{"formula": "As8Te9", "sg": "R-3m", "xc": "PBE+D3(BJ)", "energy of formation [eV/atom]": 0.0}
{"formula": "cubic SnK2Cl6", "case": "+1% uniaxial deformation along [111]", "xc": "GGA-PBEsol", "calculated band gap [eV]": 2.4}
{"formula": "CrNaSe2", "sg": "R-3m", "xc": "GGA-PBE", "remark": "doubtful", "hole mass (harmonic mean over directions) [m_e]": 4.156}
{"formula": "PtFe", "sg": "R-3m", "xc": "AM05", "volume [Å³/atom]": 13, "experimental value": "PtFe (P4/mmm): volume 13.70 Å³/atom (diffraction)"}
{"formula": "ordered LiGa0.5In0.5O2", "sg": "C2/m", "xc": "GGA-PBEsol", "density [g/cm³]": 5.483, "mean distance to the nearest neighbour [Å]": 2.045, "lattice constant a [Å]": 9.902, "lattice constant b [Å]": 3.023, "lattice constant c [Å]": 5.366, "β of the conventional cell [°]": 98.20}
{"formula": "GeS", "case": "two-dimensional (2D) nanosheet", "xc": "r²SCAN", "calculated band gap [eV]": 1.6}
{"formula": "NbYO4", "sg": "P-4m2", "case": "at 6 GPa", "xc": "HSE06@PBE", "calculated band gap [eV]": 3.8, "experimental value": "NbYO4 (C2/c): optical gap 4.4 eV (at an unstated temperature, from Tauc plots of transmittance, on a single crystal)"}
{"formula": "rhombohedral KNbO3", "sg": "R3m", "case": "+2% biaxial strain in the (0001) plane", "xc": "SCAN", "mean electron mass [m_e]": 1.07}
{"formula": "ordered MoSSe0.5Te0.5", "sg": "P3m1", "case": "-1% uniaxial deformation along [0001]", "xc": "PBE+D2", "volume [Å³/atom]": 20}
{"formula": "LuYO3", "sg": "P3m1", "case": "-3% biaxial strain parallel to (0001), zero out-of-plane strain", "xc": "r²SCAN", "hole mass (harmonic mean over directions) [m_e]": 0.957, "mean in-plane stress, positive in tension [GPa]": -14.77}
{"formula": "orthorhombic PtSi", "case": "+2% uniaxial deformation along [010]", "xc": "revPBE", "density of states within about 0.2 eV of the Fermi level [states/eV per atom]": 0.223}
{"formula": "ordered GaTe0.5S0.5", "sg": "Ima2", "xc": "GGA-PBEsol", "remark": "doubtful: it includes the strain energy of another functional's geometry", "energy of formation [eV/atom]": -0.3}
{"formula": "MoTaSe4", "case": "two-dimensional (2D) nanosheet", "xc": "r2SCAN+rVV10", "work function [eV]": 5.6}
{"formula": "MoSSe", "sg": "P-3m1", "xc": "PBE+D3(BJ)", "volume [Å³/atom]": 18}
{"formula": "ordered HgS0.8Se0.2", "sg": "I-4m2", "xc": "RPBE", "lowest optical phonon at the zone centre (negative if imaginary) [cm⁻¹]": 17.08}
{"formula": "2H-GaP", "xc": "GGA-PBE", "volume [Å³/atom]": 21, "experimental value": "GaP (F-43m): volume 20.24 Å³/atom (diffraction)"}
{"formula": "M'-TaYO4", "sg": "P2/c", "case": "(001) in-plane biaxial strain of -1.5%", "xc": "GGA-PBE", "volume [Å³/atom]": 12, "experimental value": "unstrained TaYO4 (P2/c): volume 12.21 Å³/atom (diffraction)"}
{"formula": "InTe", "sg": "C2/m", "case": "(001) in-plane biaxial strain of -0.75%", "xc": "LDA (VWN)", "calculated band gap [eV]": 0.0, "experimental value": "unstrained InTe (tetragonal TlSe-type, I4/mcm): band gap 0.4 eV (77 K, scanning tunnelling spectroscopy)"}
{"formula": "TiTa2Nb2N5", "sg": "R-3m", "xc": "PET-OMat-S (machine-learned potential)", "volume [Å³/atom]": 11}
{"formula": "LaLuAl2O6", "sg": "I-42m", "xc": "SevenNet-l3i5 (machine-learned potential)", "remark": "without LO-TO splitting", "top optical phonon [cm-1]": 726}
{"formula": "Ga2CaSe4", "sg": "I-4", "xc": "PW91", "hole mass (harmonic mean over directions) [m_e]": 1.916, "shear modulus (Hill average) [GPa]": 13.08, "Young's modulus (Hill average) [GPa]": 33.78, "elastic constant C11 [GPa]": 64.41, "elastic constant C12 [GPa]": 18.46}
{"formula": "Li4Cr3NiO8", "sg": "C2/m", "xc": "PBE+U", "volume [Å³/atom]": 9}
{"formula": "SiO2", "sg": "P213", "xc": "GGA-PBE", "volume [Å³/atom]": 16, "experimental value": "volume 15.29 Å³/atom (diffraction)"}
{"formula": "ordered Hf0.5Ti0.5GeO4", "sg": "Pmm2", "xc": "GGA-PBEsol", "calculated band gap [eV]": 2.2}